Computed values

Cu2AlGaS4 (space group I-4) by GGA-PBEsol => formation energy -0.73 eV per atom
Cu4In3AlO8 (space group P2/m) by LDA (remark: doubtful) => hole mass (harmonic mean over directions) 1.453 m_e
NiAs-type MoN (space group P63/mmc) by GGA-PBE => density of states within about 0.2 eV of the Fermi level 0.456 states/eV per atom, mean Fermi velocity 7.070 10⁵ m/s
Ag7Cd (space group Cmmm), -2% biaxial strain in the (010) plane by GGA-PBEsol => volume 16.7 Å³ per atom
Au2ZnGeS4 (space group I-42m), at 1.5 GPa by GGA-PBE => volume 21.4 Å³ per atom
Al4 S2 Se1 Te1 (space group P3m1, #156), -1.5% uniaxial strain parallel to [11̄00] by PBE+D3(BJ) => energy relative to the unstrained cell 1.603 meV/atom, uniaxial stress, positive in tension -1.288 GPa
Ag1 Al1 Au4 (space group P6̄m2, #187) by BLYP => density of states within about 0.2 eV of the Fermi level 0.313 states/eV per atom
wurtzite GaN (space group P63mc), +1.2% biaxial strain in the (11-20) plane by Stillinger-Weber (force field) => energy relative to the unstrained cell 3.963 meV/atom, mean in-plane stress, positive in tension 4.591 GPa
S1 Se1 Sn1 (space group Cm, #8), +2% uniaxial strain parallel to [010] by PBE+D3(BJ) => lattice constant a 24.37 Å, lattice constant b 3.828 Å, lattice constant c 6.468 Å, density 5.248 g/cm³, mean distance to the nearest neighbour 2.628 Å, shortest distance from Sn to its first shell of neighbours 2.580 Å
Ga1 Ti3 (space group I4/mmm, #139) by GGA-PBEsol => density of states within about 0.2 eV of the Fermi level 0.940 states/eV per atom, mean Fermi velocity 2.547 10⁵ m/s
NbMoAl4 (space group F222) by GGA-PBE => lattice constant a 5.034 Å, lattice constant b 8.429 Å, lattice constant c 9.127 Å, density 5.090 g/cm³, mean distance to the nearest neighbour 2.696 Å, shortest distance from Mo to its first shell of neighbours 2.696 Å
Ge5 Sn1 (space group P3m1, #156) by LDA => density of states within about 0.2 eV of the Fermi level 0.080 states/eV per atom
O6 Sr2 Ti1 Zr1 (space group Fm3̄m, #225) by vdW-DF => formation energy -3.53 eV per atom
Ir1 Mo1 O4, free-standing 2D crystal by LDA => density of states within about 0.2 eV of the Fermi level 0.432 states/eV per atom
orthorhombic GeS by HSE06@PBE => calculated band gap 1.69 eV; vs experimental value: band gap 1.8 eV (300 K)
ordered Hf₀.₇₅Ti₀.₂₅O₂ (space group I4̄2m, #121) by SevenNet-l3i5 (machine-learned potential) => volume 11.1 Å³ per atom
Cl2 Co1, free-standing 2D crystal, uniaxial Δa/a_0 = +0.75%, with a the shortest lattice vector by GGA-PBEsol => magnetic moment 1.00 μB per atom
ZrTi3O8 (space group Cm), at 5 GPa by GGA-PBE => lattice constant a 12.42 Å, lattice constant b 3.788 Å, lattice constant c 6.670 Å, density 4.003 g/cm³, mean distance to the nearest neighbour 1.871 Å, shortest distance from O to its first shell of neighbours 1.764 Å
ordered InP₀.₅As₀.₅ (space group P4̄m2, #115), -1.2% biaxial strain parallel to (001) by GGA-PBEsol => lattice constant a 4.181 Å, lattice constant c 6.060 Å, density 5.260 g/cm³, mean distance to the nearest neighbour 2.567 Å, shortest distance from As to its first shell of neighbours 2.611 Å, longest distance from As to its first shell of neighbours 2.611 Å
Ba2 Hf1 O6 Pb1 (space group P4/mmm, #123) by LDA => lowest optical phonon at the zone centre (negative if imaginary) 77.01 cm⁻¹
C54 TiSi₂, +2.25% uniaxial strain parallel to [010] by GGA-PBEsol => lattice constant a 4.753 Å, lattice constant b 8.367 Å, lattice constant c 8.492 Å, density 4.092 g/cm³, mean distance to the nearest neighbour 2.524 Å, shortest distance from Si to its first shell of neighbours 2.518 Å; vs experimental value: TiSi2 (Fddd): a = 4.8, b = 8.268, c = 8.552 Å (diffraction, on the paper's own axes); unstrained TiSi2 (C54, Fddd): density 4.04 g/cm³
Pt2 Si2 V1 Zr1 (space group Pmn2₁, #31), magnetic moments reversed on every other (001) plane by GGA-PBE => volume 15.5 Å³ per atom
ordered Hf₀.₅Zr₀.₅N (space group Pmmn, #59) by GGA-PBEsol => volume 11.6 Å³ per atom
Al2 Ba1 Hf1 O6 (space group P4/mmm, #123), at p = 5 GPa by GGA-PBE => volume 10.5 Å³ per atom